DFT results

formula & space group & case & expt. & theory & remark & result \\
\hline
h-BN & P6$_3$/mmc & - & BN (hexagonal (layered), P63/mmc): smallest direct gap 6.42 eV (film, 300 K, photocurrent excitation spectroscopy) & PBE0 & - & calculated minimum direct band gap 5.582 eV \\
α-NaAlO$_2$ & - & (0001) plane strained biaxially by +1.2% & - & PBE+D3 & - & calculated minimum direct band gap 4.858 eV \\
hexagonal close-packed Re & - & - & volume 14.71 Å³/atom (diffraction) & r2SCAN meta-GGA & - & average volume per atom 14.7 A^3/atom \\
ordered Sc$_{0.25}$In$_{0.75}$N & Pm$\bar{3}$m & +2.4% strain along the [111] axis, no transverse cell relaxation & - & PBE0 & doubtful: the step to a band edge, which was taken from another method's bands, may not hold here & calculated minimum direct band gap 1.946 eV \\
Ga$_2$AlP$_2$As & P3m1 & - & - & MACE-MPA-0+D3(BJ) (machine-learned potential) & - & C$_{44}$ 35.62 GPa; Poisson's ratio (Voigt–Reuss–Hill average) 0.299; Vickers hardness H$_V$ from an empirical formula 6.188 GPa; aggregate compressional wave velocity V$_P$ 5.979 km s⁻¹; v$_t$ (polycrystal) 3.204 km s⁻¹; θ$_D$^el 385.9 K \\
Tc$_2$N & P6$_3$/mmc & - & - & GGA-PBE & - & average volume per atom 11.3 A^3/atom \\
cubic double perovskite Sr$_2$CaWO$_6$ & - & - & Sr2CaWO6 (double perovskite, P21/c): band gap 3.51 eV (powder, optical gap quoted from earlier work) & HSE06@PBE & - & calculated energy gap 4.62 eV \\
TaNbO$_5$ & Pm & under uniaxial strain of +1.5% in the [001] direction & - & GGA-PBE & - & average volume per atom 14.1 A^3/atom \\
Hg$_2$AsCl & P3m1 & - & - & LAK & - & average volume per atom 32.6 A^3/atom \\
Ru$_3$SiGe$_4$ & P3m1 & -2.25% biaxial strain in (0001), no Poisson relaxation & - & r2SCAN meta-GGA & - & mean nearest-neighbour (NN) spacing 2.394 Å; shortest bond length from Si to its first coordination sphere 2.363 Å; first-shell Si bond distance (max.) 2.555 Å \\
In3AlO6 & R3 & - & - & WC & - & hole effective mass (harmonic mean over directions) 3.118 m_e \\
zinc-blende CdSe & F-43m & on the lattice of HgSe & unstrained CdSe (wurtzite, P63mc): bulk modulus 53 GPa & Stillinger-Weber (force field) & - & bulk elastic modulus 51 GPa \\
TiSiO$_4$ & Cmmm & - & - & SCAN & - & electron effective mass 0.91 m_e \\
BaSrZrPbO$_6$ & Pmm2 & - & - & SevenNet-0 (machine-learned potential) & - & lowest zone-centre optic mode frequency (negative when imaginary) -99.06 1/cm \\
ordered AlP$_{0.5}$As$_{0.5}$ & P3m1 & (0001) plane strained biaxially by +3% & - & GGA-PBEsol & - & lowest zone-centre optic mode frequency (negative when imaginary) 84.98 1/cm \\
GeSiO3 & Pm-3m & - & - & GGA-PBEsol & - & shear modulus (VRH average) 141.2 GPa; Young's modulus (Voigt–Reuss–Hill average) 354.2 GPa; C$_{11}$ 360.9 GPa; C$_{12}$ 179.6 GPa; C$_{44}$ 190.2 GPa \\